Computed values

We ran r²SCAN on SiPCl [P3m1] and found that its net spin moment is 0.00 μB per atom.

When As2SeS2 [C2/m, #12] is calculated with r2SCAN+rVV10, the net spin moment is 0.00 μB per atom.

When Tl4CdNb2O8 [C2/m, #12] is calculated with HSE06, the net spin moment is 0.00 μB per atom.

When the (210) surface plane of half-Heusler TaCoSn [F-43m, #216] (non-spin-polarized) is calculated with r²SCAN, the surface energy per unit area is 2.61 J/m^2.

We ran r²SCAN on NaLiYScSeS3 [R3m, #160] and found that its calculated density is 3.36 g/cm³ and its E_coh is 4.80 eV per atom.

When CdBe5Se6 [P-4m2, #115] (carriers: holes) is calculated with full matrix elements in PBEsol, on HSE06's bands, the full-matrix-element hole mobility is 55 cm2/V·s.

When In6Te5 [R-3m, #166] (spin-orbit: if heavy) is calculated with Eliashberg theory (on r2SCAN's linear response, with PBEsol's spin-orbit correction), the superconducting transition temperature from isotropic Eliashberg theory is 2.4 K, the superconducting transition temperature from anisotropic Eliashberg theory in r2SCAN, including any correction for spin-orbit coupling is 2.4 K, the λ_ep is 0.75, the Allen-Dynes logarithmic average frequency ω_ln (r2SCAN, any SOC correction included) is 6.9 meV, the Sommerfeld coefficient γ (r2SCAN, SOC-corrected where applicable) is 15.07 mJ/(mol K²) and the clean-limit London penetration depth (r2SCAN, with any spin-orbit correction) is 99 nm.

When Hg8Mo3O13 [P-1] is calculated with r2SCAN+rVV10, the G is 14 GPa and the elastic modulus (E) is 39 GPa.

When zircon-type ZrSiO4 is calculated with r2SCAN with the gap of HSE06, with independent particles, the film extinction coefficient at 193 nm is 0.00 and the real part of the film's complex refractive index at 193 nm is 2.38.

When Laves phase Mg2Cu3Si is calculated with r²SCAN, the calculated density is 5.29 g/cm³, the energy above the convex hull of competing phases is -74 meV atom⁻¹, the E_coh is 3.54 eV per atom and the DOS(E_F) is 0.21 per eV per atom.

We ran r2SCAN+U on BaCu2O2 [I41/amd, #141] and found that its net spin moment is 0.00 μB per atom.

In experiments on Mo2O4(P2O7) (Pnma), the volume is 13.79 Å³/atom (diffraction). When Mo2O4(P2O7) [Pc, #7] is calculated with r2SCAN+U, the V/N is 13.7 Å3/atom.

When ordered SnTe0.2S0.8 [Cmc21, #36] is calculated with AMSET without the carriers' screening of phonons (r2SCAN's bands fitted to HSE06's, with spin-orbit coupling), the p-type Seebeck coefficient S (10¹⁹ cm⁻³, 600 K, AMSET) is 261 uV/K and the inverse hole lifetime due to polar phonons in the impurity-free crystal at 600 K is 97.7 per ps.

We ran r²SCAN on Cs2Au2Cd [Immm, #71] and found that its spectral width of the hyperbolic region is 0.54 eV, its CIELAB chroma C*_ab is 5, its CIELAB L* is 71, its red–green coordinate a* is -3, its b* value is 4 and its minimum plasma frequency over polarization directions is 1.86 eV.

We ran Boltzmann equation in PET-OMat, on a structure that the potential relaxed and DFT didn't on Ge2VO6 [P42/mnm, #136] (temperature: 300) and found that its proportion of lattice thermal conductivity due to interband phonon tunnelling at 300 K (Boltzmann transport, machine-learned interatomic potential) is 3.33 %, its fraction of the scattering of heat-carrying phonons arising from four-phonon (4ph) processes at 300 K in a Boltzmann transport calculation with a machine learning interatomic potential (MLIP) is 3.7 %, its thermal-conductivity-weighted median phonon mean free path at 300 K from the BTE with a machine-learning interatomic potential is 46.0 nm, its MLIP lattice thermal conductivity in the a direction at 300 K from the phonon BTE is 19.89 W m⁻¹ K⁻¹, its κ_lat along the b axis at 300 K from the phonon Boltzmann equation with a machine-learned potential is 19.89 W m⁻¹ K⁻¹ and its lattice contribution to the c-axis thermal conductivity at 300 K from Boltzmann transport theory with a machine learning potential (MLP) is 24.27 W m⁻¹ K⁻¹.

We ran r2SCAN+rVV10 on rhombohedral NdAlO3 (remark: 4f levels left out) and found that its calculated energy band gap is 4.73 eV.

When Sr9Y2O12 [P-3m1, #164] is calculated with the Bethe-Salpeter equation (on r2SCAN's bands), the E_b^BSE (lowest singlet exciton) is 0.503 eV.

When In4As3Se [I-42m] is calculated with r²SCAN, the r2SCAN electron-phonon resistivity at 300 K in the lowest-resistivity direction, including any SOC correction is 33.75 μΩ cm.

When Mg2AgB3 [P-3m1, #164] is calculated with r²SCAN, the E_f is -0.15 eV per atom.

When spinel LiTi2O4 is calculated with r2SCAN, from the optical spectrum, the Drude plasma frequency is 2.20 eV.

When Ti6Al2O [P-3m1] is calculated with r²SCAN, the calculated density is 4.39 g/cm³, the energy above the convex hull of competing phases is -21 meV atom⁻¹, the E_coh is 5.15 eV per atom and the DOS(E_F) is 0.68 per eV per atom.

We ran PBEsol on Sr3Ca2ZrIr [P4/nmm, #129] and found that its calculated density is 3.86 g/cm³, its energy above the convex hull of competing phases is 23 meV atom⁻¹ and its DOS(E_F) is 1.31 per eV per atom.

We ran r2SCAN+U on MgVO2 [P4mm, #99] and found that its calculated density is 4.57 g/cm³ and its energy above the convex hull of competing phases is 15 meV atom⁻¹.

When Nd2AlTiO5N [P21/m, #11] is calculated with r2SCAN+rVV10 (remark: 4f moments left out), the net spin moment is 0.00 μB per atom.

When Cs2La2(SeO3)(TeO3)I4 [Pm, #6] is calculated with an optimally tuned hybrid (PBE-based, with a spin-orbit correction), the calculated E_g^dir − E_g (optimally tuned hybrid) is 0.12 eV.

When RbTlCu2Ge2S6 [P4cc, #103] (temperature: 300) is calculated with r²SCAN, the four-phonon scattering rate of heat-carrying phonons normalized to their total rate at 300 K (Boltzmann equation, r2SCAN functional) is 21.2 % and the phonon mean free path at 50% cumulative lattice thermal conductivity at 300 K (BTE, r2SCAN) is 3.8 nm.

We ran r²SCAN on Ca4MgNi [F-43m] and found that its calculated density is 2.19 g/cm³, its energy above the convex hull of competing phases is 37 meV atom⁻¹, its E_coh is 2.49 eV per atom and its DOS(E_F) is 0.76 per eV per atom.

When the (210) surface plane of B2 FeCo [Pm-3m, #221] is calculated with r²SCAN, the surface energy per unit area is 2.94 J/m^2.

We ran HSE06 on ZnGaON [P3m1] and found that its E_f is -1.06 eV per atom.

We ran r2SCAN+rVV10 on Ga3N2O2F11 [P-1, #2] and found that its calculated density is 3.58 g/cm³, its energy above the convex hull of competing phases is 2 meV atom⁻¹ and its E_coh is 4.03 eV per atom.

When the (11-22) surface plane of ordered NiSb0.5As0.5 [P-6m2, #187] (non-spin-polarized) is calculated with r2SCAN+rVV10, the vacuum work function is 4.72 eV.

We ran phonons at Γ and the response to a field (r2SCAN+rVV10) on ordered Cs0.5Na0.5GaSb4 [Pmn21, #31] (temperature: 600, bands: hse06, carriers: electrons, doping: 19) and found that its static dielectric constant used in AMSET is 18.4 and its effective PO phonon energy ħω_PO is 9 meV.